DFT results

Task: estimate the PBE result for Hf₃WO₈ in Cmmm, No. 65 ((001) plane strained biaxially by -1.5%).
Answer: total energy per atom referenced to zero strain 6.034 meV/atom and mean biaxial stress (tension positive) -4.874 GPa

Q: What does PBE+U give for SrFe2B2O6 in I4/mcm?
A: The largest local magnetic moment (spin contribution) is 3.740 μ_B.

Q: What does PBE+D3(BJ) give for HfZrO₄ in P3̄m1, No. 164 ([11̄00]–[112̄0] shear strain: +2.25%)?
A: The avg. NN distance rNN is 2.097 angstrom, the shortest Zr–X distance (X in the first shell) is 2.101 angstrom and the longest Zr bond length in the first coordination shell is 2.125 angstrom.

Task: estimate the rev-vdW-DF2 result for InGe in P6₃/mmc, No. 194 (remark: doubtful: it includes the strain energy of another functional's geometry).
Answer: ΔEf 0.2 eV per atom

Task: estimate the SevenNet-l3i5 (machine-learned potential) result for TaNiAl₂ in I4/mmm, No. 139.
Answer: elastic tensor component C11 135.7 GPa, elastic tensor component C12 173.9 GPa, elastic tensor component C13 94.49 GPa, elastic tensor component C33 201.0 GPa and elastic tensor component C44 28.31 GPa

Task: estimate the MACE-MPA-0 (machine-learned potential) result for AgGaOS in R3m, No. 160.
Answer: lowest optical phonon frequency at Γ (imaginary shown as negative) -72.57 cm⁻¹

Q: What does PBE give for LaSbRu₂O₆ in R3, No. 146?
A: The calculated bandgap energy is 0.0 eV.

Q: What does PBEsol give for HfTa₃N₄ in P6̄m2, No. 187?
A: The average volume per atom is 11 Å3/atom.

Q: What does MACE-MPA-0+D3(BJ) (machine-learned potential) give for rutile TiO₂?
A: The average volume per atom is 10 Å3/atom.
In experiments on it, the volume is 10.39 Å³/atom (300 K, diffraction).

Task: estimate the r2SCAN+D3(BJ) result for Mg₂AsBr in R3m, No. 160.
Answer: average volume per atom 28 Å3/atom

Q: What does PBEsol give for MoVN₂ in P4/mmm, No. 123 (at 5 GPa) (remark: doubtful)?
A: The mean density of states in a window of roughly ±0.2 eV centred on EF is 0.736 states/eV per atom.

Task: estimate the optB88-vdW result for TaWMo₂S₈ in P6̄m2, No. 187 (remark: doubtful).
Answer: mean density of states in a window of roughly ±0.4 eV centred on EF 0.174 states/eV per atom

Task: estimate the HSE06 result for Mo₂Se₃Te in P3m1, No. 156 (ε_[112̄0] = -1.2%, uniaxial).
Answer: calculated bandgap energy 1.0 eV
In the lab, Mo2Se3Te (alloy, P63/mmc) shows an optical gap of 1.42 eV (1 layer, photoluminescence peak).

Q: What does rSCAN give for TaCuBr₂F in Pmmm, No. 47 (remark: doubtful: the cells may be in different spin or electronic states, so their differences needn't come from the stated change)?
A: The calculated bandgap energy is 0.0 eV.

Task: estimate the MACE-MPA-0 (machine-learned potential) result for Ag₂PbO₂ in C2/c, No. 15.
Answer: ΔEf -0.7 eV per atom

Q: What does SevenNet-0 (machine-learned potential) give for InGaSe₃ in P6₃/mmc, No. 194 (with the lattice vectors of InGaS₃)?
A: The lowest optical phonon frequency at Γ (imaginary shown as negative) is -62.66 cm⁻¹.

Task: estimate the PBEsol result for YAlIn₂N₄ in Pmm2, No. 25 (remark: doubtful).
Answer: directionally averaged hole effective mass (harmonic mean) 0.515 m₀

Q: What does r2SCAN give for LiNiZrO₄ in Pmc2₁, No. 26?
A: The largest local magnetic moment (spin contribution) is 0.940 μ_B.

Task: estimate the PBEsol result for Li2O in Fm-3m (+2.4% biaxial strain in the (110) plane).
Answer: calculated bandgap energy 4.7 eV
Experiment gives unstrained Li2O (Fm-3m) a band gap of 8.0 eV.

Task: estimate the revTPSS result for Ti₂CuAl in Cmmm, No. 65 (at 4 GPa).
Answer: mean density of states in a window of roughly ±0.2 eV centred on EF 1.005 states/eV per atom and average Fermi velocity 3.076 10⁵ m/s

Task: estimate the PBEsol result for MgZn₂Te₃ in Imm2, No. 44 ((001) biaxial strain, ε∥ = +3%, ε⊥ = 0) (remark: doubtful).
Answer: static εr 11

Task: estimate the MACE-MPA-0 (machine-learned potential) result for Ti₅C₂N₃ in I4/mmm, No. 139.
Answer: ΔEf -1.4 eV per atom

Q: What does PET-OMat-S (machine-learned potential) give for W₅Nb in Cmmm, No. 65?
A: The average volume per atom is 16 Å3/atom.

Task: estimate the SevenNet-l3i5 (machine-learned potential) result for Cr₂PI in Pmn2₁, No. 31 (ε_[001] = -1%, uniaxial).
Answer: average volume per atom 19 Å3/atom

Task: estimate the PBEsol result for chalcopyrite ZnGeP₂ in I4̄2d, No. 122 (remark: without LO-TO splitting).
Answer: highest Γ-point phonon frequency 386 cm⁻¹
In experiments on ZnGeP2 (I-42d), the highest zone-centre phonon is 399 cm⁻¹ (optical phonon spectroscopy).

Q: What does r2SCAN give for W2MoSi6 in C222 (+2.4% biaxial strain in the (100) plane)?
A: The lowest optical phonon frequency at Γ (imaginary shown as negative) is 146.7 cm⁻¹.

Q: What does PBEsol give for ZnGeN2 in R3m (-1% uniaxial strain along [0001])?
A: The total energy per atom referenced to zero strain is 1.078 meV/atom and the longitudinal stress in uniaxial tension (+) or compression (−) is -2.857 GPa.

Q: What does PBE give for Ti3Co20B6 in Fm-3m?
A: The lattice parameter a is 10.48 angstrom.
When Ti3Co20B6 (Fm-3m) is measured, a = 10.526 Å (298 K).

Task: estimate the AM05 result for LiTl in Fd3̄m, No. 227 (with the lattice vectors of LiCd) (remark: doubtful).
Answer: average Fermi velocity 7.917 10⁵ m/s

Task: estimate the rVV10 result for NbZr2Mo3N6 in P3m1 (remark: doubtful).
Answer: net spin moment 0.1 μB per atom

Task: estimate the PBE result for PbGeC2 in P-4m2 (+1% uniaxial strain along [110]) (remark: without LO-TO splitting).
Answer: highest Γ-point phonon frequency 610 cm⁻¹

Q: What does PBEsol give for Ti₂SiGe in P6̄m2, No. 187 ((0001) plane strained biaxially by -1.6%) (remark: without LO-TO splitting)?
A: The highest Γ-point phonon frequency is 418 cm⁻¹.